First-principles data

Within r2SCAN, Lu15O48TaTcW7 [P1, triclinic] (remark: the magnetic order is undecided) is found to have a maximum on-site magnetic moment of 1.67 Bohr magnetons, a magnetization of 0.04 T and a magnetic energy difference ΔE = E_other − E_FM (lowest-energy other order) of -0.8 meV per magnetic atom. Within r2SCAN, Ba4Ir3O10 [Cmce, orthorhombic] (remark: the magnetic order is undecided) is found to have a maximum on-site magnetic moment of 0.21 Bohr magnetons, a magnetization of 0.05 T, an unsigned degree of spin polarisation at E_F of 97 % and a magnetic energy difference ΔE = E_other − E_FM (lowest-energy other order) of 0.0 meV per magnetic atom. NbSbS2 [R-3m] was studied in r2SCAN+rVV10 (remark: the magnetic order is undecided), where its maximum on-site magnetic moment equals 0.36 Bohr magnetons, its magnetization equals 0.09 T, its unsigned degree of spin polarisation at E_F equals 52 % and its magnetic energy difference ΔE = E_other − E_FM (lowest-energy other order) equals 1 meV per magnetic atom. Ca6F16GdNa [P-6m2, hexagonal] was studied in PBE0 (remark: the magnetic order is undecided), where its maximum on-site magnetic moment equals 6.89 Bohr magnetons, its magnetization equals 0.27 T and its magnetic energy difference ΔE = E_other − E_FM (lowest-energy other order) equals 0.0 meV per magnetic atom. Within r2SCAN+U, CFeNaO6Se [R3, rhombohedral] is found to have a maximum on-site magnetic moment of 4.02 Bohr magnetons, a magnetization of 0.00 T and a magnetic energy difference ΔE = E_other − E_FM (lowest-energy other order) of -12 meV per magnetic atom. Within r2SCAN+U, BCo34LiO36 [Pm, monoclinic] (remark: the magnetic order is undecided) is found to have a maximum on-site magnetic moment of 2.46 Bohr magnetons, a magnetization of 0.08 T and a magnetic energy difference ΔE = E_other − E_FM (lowest-energy other order) of -52 meV per magnetic atom. Cr5O12 [Pbcn, orthorhombic] was studied in r2SCAN+U, where its maximum on-site magnetic moment equals 2.27 Bohr magnetons, its magnetization equals 0.00 T and its magnetic energy difference ΔE = E_other − E_FM (lowest-energy other order) equals -20 meV per magnetic atom. Hf3O24V8Zn [P-1, triclinic] was studied in HSE06 (remark: the magnetic order is undecided), where its maximum on-site magnetic moment equals 0.72 Bohr magnetons, its magnetization equals 0.14 T and its magnetic energy difference ΔE = E_other − E_FM (lowest-energy other order) equals -0.4 meV per magnetic atom. Within r2SCAN+U, O10Re2Ti3 [P42/mnm, tetragonal] is found to have a maximum on-site magnetic moment of 0.92 Bohr magnetons, a magnetization of 0.00 T and a magnetic energy difference ΔE = E_other − E_FM (lowest-energy other order) of -186 meV per magnetic atom. Within r2SCAN+U+rVV10, Cu5TaO6 [C2/m] is found to have a maximum on-site magnetic moment of 0.68 Bohr magnetons, a magnetization of 0.00 T and a magnetic energy difference ΔE = E_other − E_FM (lowest-energy other order) of -5 meV per magnetic atom. In31NbSe32 [R3m, rhombohedral] was studied in r2SCAN+rVV10 (remark: the magnetic order is undecided), where its maximum on-site magnetic moment equals 1.26 Bohr magnetons, its magnetization equals 0.01 T and its magnetic energy difference ΔE = E_other − E_FM (lowest-energy other order) equals 0.0 meV per magnetic atom. rock-salt CrN [Fm-3m, cubic] was studied in r2SCAN+rVV10, where its maximum on-site magnetic moment equals 2.31 Bohr magnetons, its magnetization equals 0.00 T and its magnetic energy difference ΔE = E_other − E_FM (lowest-energy other order) equals -258 meV per magnetic atom. In the lab, it shows an ordered moment of 2.4 μB (for Cr, in the orthorhombic phase below the Néel point, by neutron diffraction). Within r2SCAN+U, low-temperature tetragonal (LTT) Nd2NiO4 (remark: 4f moments left out) is found to have a maximum on-site magnetic moment of 1.61 Bohr magnetons, a magnetization of 0.00 T and a magnetic energy difference ΔE = E_other − E_FM (lowest-energy other order) of -119 meV per magnetic atom. Experiment gives it an ordered moment of 3.2 μB (low-temperature tetragonal (LTT) Ruddlesden-Popper, powder, for Nd, 1.5 K, earlier experiment). MnSiO3 [P21/c] was studied in r2SCAN+U, where its maximum on-site magnetic moment equals 4.23 Bohr magnetons, its magnetization equals 0.00 T and its magnetic energy difference ΔE = E_other − E_FM (lowest-energy other order) equals -14.7 meV per magnetic atom. Within r2SCAN, MnNi [Pnma, orthorhombic] is found to have a maximum on-site magnetic moment of 3.58 Bohr magnetons, a magnetization of 0.00 T, an unsigned degree of spin polarisation at E_F of 0.00 % and a magnetic energy difference ΔE = E_other − E_FM (lowest-energy other order) of -174 meV per magnetic atom. HN71W4 [P1, triclinic] was studied in HSE06+D3 (remark: the magnetic order is undecided), where its maximum on-site magnetic moment equals 0.39 Bohr magnetons, its magnetization equals 0.02 T and its magnetic energy difference ΔE = E_other − E_FM (lowest-energy other order) equals 0.0 meV per magnetic atom.